Simulation summary

AgAlTe2 [P-4m2], on the lattice of AgGaTe2 | B1WC | computed smallest direct gap: 1.456 eV [experimental value: unstrained AgAlTe2 (chalcopyrite, I-42d): band gap = 2.27 eV (direct)]
Sc4Al3GaO12 [P-1] | PBEsol | computed smallest direct gap: 4.837 eV
AlBNP [P3m1], -2% uniaxial strain along [1-100] | PBEsol | computed smallest direct gap: 1.137 eV
In3AlAs2Sb2 [Cmm2], -1% uniaxial strain along [010] | HSE06 | computed smallest direct gap: 0.579 eV | energy relative to the unstrained cell: 0.744 meV/atom | uniaxial stress, positive in tension: -0.792 GPa
Cs3RbTe2 [P-4m2], +1.5% biaxial strain in the (001) plane, other dimensions held | HSE06 | computed smallest direct gap: 2.526 eV | energy relative to the unstrained cell: 1.991 meV/atom | mean in-plane stress, positive in tension: 0.357 GPa
GaAl2As2Sb [Imm2], +3.6% biaxial strain in the (010) plane | HSE06 | computed smallest direct gap: 1.335 eV
Cu2Ga2SeTe3 [C2], -1.2% (001) biaxial strain | mTASK | computed smallest direct gap: 1.081 eV
Cs2Ca2AsBi [P4mm] | PBEsol+D3(BJ) | computed smallest direct gap: 1.436 eV
Mg2NCl [P63/mmc] | DD-RSH-CAM | computed smallest direct gap: 4.328 eV
RaBaSe2 [R-3m], on the lattice of RaSrSe2 | DD-r2SCANH | computed smallest direct gap: 3.574 eV
magnesium zinc sulfide MgZnS2 [R3m] | HSE06 | computed smallest direct gap: 3.666 eV
Li2TlAsI6 [R-3] | GW (G₀W₀@PBE) | computed smallest direct gap: 2.962 eV
Mg2HgSSe2 [P3m1] | HISS+SOC | computed smallest direct gap: 1.816 eV | hole mass (harmonic mean over directions): 0.323 m_e
Ga2SSe2 [Imm2] | rSCAN | computed smallest direct gap: 1.851 eV
ScInAlN3 [P3m1], -2.25% uniaxial strain along [1-100] | HSE12 | computed smallest direct gap: 3.767 eV
cadmium zinc sulfide CdZn5S6 [R3m] | DD-RSH-CAM | computed smallest direct gap: 3.331 eV
CuAlS2 [P-4m2], at 9 GPa | HSE06 | computed smallest direct gap: 3.225 eV [experimental value: CuAlS2 (chalcopyrite, I-42d) at ambient pressure: band gap = 3.6 eV]
beta-selenious anhydride [Pmc2_1], -0.8% (001) biaxial strain | rVV10 | computed smallest direct gap: 3.615 eV
Hg2ZnSeTe2 [Imm2], -3.6% uniaxial strain along [100], other dimensions held | HSE06 | computed smallest direct gap: 0.289 eV | energy relative to the unstrained cell: 9.953 meV/atom | uniaxial stress, positive in tension: -2.917 GPa
HfO2 [P42/nmc] | r2SCAN | computed smallest direct gap: 5.374 eV [experimental value: HfO2 (monoclinic, P21/c): smallest direct gap = 5.61 eV (powder, 300 K, diffuse reflectance)]
Ag2GeS3 [Cc] | HSE06 | computed smallest direct gap: 1.576 eV [experimental value: Ag2GeS3 (Cmc21): smallest direct gap = 2.13 eV (powder, UV-vis diffuse reflectance)]
BaSrSeSO8 [P3m1], -0.5% (10-10) biaxial strain | HSE06 | computed smallest direct gap: 6.223 eV
B4P2BiSb [P-4m2] | r2SCAN+rVV10 | computed smallest direct gap: 0.436 eV
BaCN2 [R-3m], +1% biaxial strain in the (0001) plane | evGW0@r2SCAN | computed smallest direct gap: 5.751 eV
Pb3GeS3Se [Pmmm] | HSE06 | computed smallest direct gap: 0.362 eV | hole mass (harmonic mean over directions): 0.115 m_e
4H-zinc monosulfide, under 5 GPa pressure | HSE06 | computed smallest direct gap: 3.567 eV [experimental value: ZnS (4H, P63mc) at ambient pressure: band gap = 3.85 eV]
In5Al2P4As3 [R3m], at the lattice parameters of Ga5Al2P4As3 | r2SCAN | computed smallest direct gap: 1.855 eV
SnGe2Si3N8 [R-3m] | PBEsol | computed smallest direct gap: 1.962 eV
LiIBr2 [P6_3/mmc] | r2SCAN | computed smallest direct gap: 0.986 eV
sodium tin iodide NaSnI3 [Cmc2_1] | M08-HX | computed smallest direct gap: 5.021 eV
copper indium aluminum oxide Cu2InAlO4 [C2/m] | HSE06 | computed smallest direct gap: 2.659 eV
potassium sodium barium bromide KNaBa2Br6 [R3], biaxially strained by +1.5% in the (0001) plane, cell otherwise fixed | HSE06 | computed smallest direct gap: 5.612 eV